First-principles data

formula, space group, system, experiment, theory, remark, result
AgF7In2, "R-3m, rhombohedral", "ε = -2.25% along [0001], all other strain components zero", -, PBEsol, -, calculated smallest direct gap 0.411 eV
SiP2O6F2, P-3, +1.5% biaxial strain in the (0001) plane, -, PBE0, -, calculated smallest direct gap 9.406 eV
silicon tetrachloride (SiCl4), "I-43m, cubic", at 1.5 gigapascals, -, MN15-L, -, calculated smallest direct gap 6.754 eV
Zn2Cd3SSe4, Imm2, -, -, DD-r²SCANH, -, calculated smallest direct gap 2.147 eV
orthorhombic bismuth(III) selenide, -, "+1.5% biaxial strain parallel to (001), zero out-of-plane strain", "unstrained Bi2Se3 (tetradymite, R-3m): band gap 0.27 eV (298 K)", HSE06, -, calculated smallest direct gap 1.458 eV
Cl5Cs2Sc, "P4/mmm, tetragonal", -, -, HSE06, -, calculated smallest direct gap 5.195 eV; shear modulus (VRH average) 6.19 GPa; Hill-averaged Young's modulus 15.61 GPa; elastic tensor component C11 17.72 GPa; elastic tensor component C12 1.79 GPa; elastic tensor component C13 5.94 GPa
CdCu2S2Se2Si, "C2, monoclinic", -, -, PBE0, -, calculated smallest direct gap 2.559 eV
Na2Se4SnZn, "I-42m, tetragonal", at 1 gigapascals, -, LMBJ, -, calculated smallest direct gap 2.654 eV
BiGe2LaO6, "R-3, rhombohedral", same cell size and shape as LaSn2BiO6, -, LDA, -, calculated smallest direct gap 1.201 eV
CsSrCO3F, P-6m2, -3% biaxial strain in the (11-20) plane, -, GLLB-SC, -, calculated smallest direct gap 8.884 eV
FeKSe2, "C2/c, monoclinic", "biaxial ε∥ = +0.75%, (001) plane", "unstrained FeKSe2 (C2/c): ordered moment 3 μB (for Fe, moment perpendicular to chain)", HSE06, -, calculated smallest direct gap 2.231 eV; largest single-site spin moment (m_max) 3.626 μB
boron monoselenide (BSe), "P-3m1, trigonal", -, -, revM11, -, calculated smallest direct gap 8.680 eV; median of the energy distribution of optical transitions 12.14 eV
In2O5Pb2, "Immm, orthorhombic", -, -, GW (G0W0@HSE06), -, calculated smallest direct gap 2.687 eV
pyrochlore indium disilicate, -, -, -, SCAN+rVV10, -, calculated smallest direct gap 3.116 eV
tin(II) telluride (SnTe), "I4/mmm, tetragonal", same cell size and shape as PbTe, "unstrained SnTe (rock salt, Fm-3m): band gap 0.18 eV", HSE06, -, calculated smallest direct gap 1.042 eV
SnSiO4, Pmmm, -, -, PBE0, -, calculated smallest direct gap 4.319 eV
calcium silicon nitride (CaSiN2), "P4/nmm, tetragonal", -, "CaSiN2 (Pbca): optical gap 4.5 eV (at an unstated temperature, by diffuse reflectance)", r2SCAN, -, calculated smallest direct gap 1.193 eV
cadmium titanate (CdTiO3), "Pnma, orthorhombic", "ε_[001] = -1.6%, uniaxial", "unstrained CdTiO3 (Pnma): band gap 2.8 eV (powder, diffuse reflectance)", HSE06, -, calculated smallest direct gap 3.715 eV; median of the energy distribution of optical transitions 6.978 eV
B2InN3, "P6_3/m, hexagonal", -, -, LDA, -, calculated smallest direct gap 1.911 eV
CaHfLa2O6, "P-6m2, hexagonal", -, -, LDA, -, calculated smallest direct gap 0.239 eV
R-niobium(V) oxide, "C2/m, monoclinic", "biaxial ε∥ = +1.5%, (100) plane", "unstrained Nb2O5 (orthorhombic T-phase, Pbam): band gap 3.42 eV (powder, UV-vis spectroscopy)", MGGAC, -, calculated smallest direct gap 3.659 eV
O3Rb2Sn2, "R-3m, rhombohedral", -, -, GLLB-SC, -, calculated smallest direct gap 2.341 eV
In3Ru, "P4_2/mnm, tetragonal", -, -, PBEsol, -, calculated smallest direct gap 0.589 eV
Au2CdS3SiTe, "Cm, monoclinic", -, -, LDA, -, calculated smallest direct gap 0.510 eV
C6H8N2O3, "C2/c, monoclinic", at 1.5 gigapascals, -, LDA, -, calculated smallest direct gap 3.050 eV
La2O9SiZr2, "C2/m, monoclinic", -, -, HSE06, -, calculated smallest direct gap 5.458 eV
Rb2K2MgBi2, R-3m, on the lattice of Rb2K2CdBi2, -, GAM, doubtful: the gap is so narrow that the bands may be crossed or inverted, calculated smallest direct gap 0.198 eV
GaInSe2, "P3m1, trigonal", -, -, HSEsol, -, calculated smallest direct gap 1.224 eV; hole effective mass mh* harmonically averaged over directions 0.286 m₀
LuO6SbZr, "P312, trigonal", same cell size and shape as LaZrSbO6, -, M06-SX, -, calculated smallest direct gap 4.994 eV
Hg4Mg2SSe5, "P1, triclinic", -, -, r2SCAN, -, calculated smallest direct gap 0.441 eV
LiNb13O33, "C2/m, monoclinic", -, -, BEEF-vdW, -, calculated smallest direct gap 2.403 eV
TiAs2O6F2, P-3m1, -, -, r²SCAN+rVV10, -, calculated smallest direct gap 2.864 eV